Calculated properties

Calculations on zinc-blende GaSb [F-43m] (+1% uniaxial strain along [001]) with PBEsol yield a volume of 28.6 Å³ per atom. Calculations on InAl2P2As [I-4m2] (-3% (001) biaxial strain) with revTPSS yield a volume of 22.3 Å³ per atom. In the lab, LaSb (Fm-3m) shows a volume of 34.35 Å³/atom (diffraction). Calculations on rock-salt LaSb [Fm-3m] with PBE yield a volume of 35.1 Å³ per atom. With LDA, we obtain for D022 HfAl3 a volume of 16.5 Å³ per atom. Calculations on Ti2CuAl intermetallic [I4/mmm] with MACE-MPA-0 (machine-learned potential) yield a volume of 15.4 Å³ per atom. With GFN1-xTB (tight binding), we obtain for SnGe [P-3m1] a volume of 28.6 Å³ per atom. With MS2, we obtain for B1 SrTe (under 0.5 GPa) a volume of 37.0 Å³ per atom. In experiments on unstrained BaSe (Fm-3m), the volume is 35.94 Å³/atom (diffraction). With rev-vdW-DF2, we obtain for rock-salt BaSe [Fm-3m] (-1% [111] uniaxial strain) a volume of 36.9 Å³ per atom. With PBEsol, we obtain for the niobium phosphide NbP [I4_1md] (under 3 GPa) a volume of 15.3 Å³ per atom. Measurements on ZnO (P63mc) at ambient pressure find a volume of 11.90 Å³/atom (298 K, diffraction). Calculations on ZnO [F-43m] (at 5 GPa) with rigid-ion Morse (force field) yield a volume of 11.3 Å³ per atom. Experimentally, unstrained Mg2Sn (Fm-3m) has a volume of 25.73 Å³/atom (diffraction). With optB88-vdW, we obtain for antifluorite Mg2Sn (-1.5% (001) biaxial strain) a volume of 25.6 Å³ per atom. As measured, unstrained Nb3Sb (Pm-3n) has a volume of 18.24 Å³/atom (diffraction). Calculations on the niobium antimonide Nb3Sb [Pm-3n] (-1.2% [001] uniaxial strain) with PBEsol yield a volume of 17.9 Å³ per atom. Calculations on B2 RhAl (under 6 GPa) with r2SCAN yield a volume of 12.9 Å³ per atom. With PBEsol, we obtain for the calcium palladium germanide CaPd2Ge2 [I4/mmm] a volume of 18.4 Å³ per atom. Experimentally, CuAlSe2 (I-42d) has a volume of 21.54 Å³/atom (diffraction). Calculations on CuAlSe2 [R-3m] with SevenNet-l3i5 (machine-learned potential) yield a volume of 22.5 Å³ per atom. Calculations on MgZnO2 [P4/mmm] (+1.6% biaxial strain in the (110) plane) with PET-MAD-S 1.6 (machine-learned potential) yield a volume of 9.7 Å³ per atom.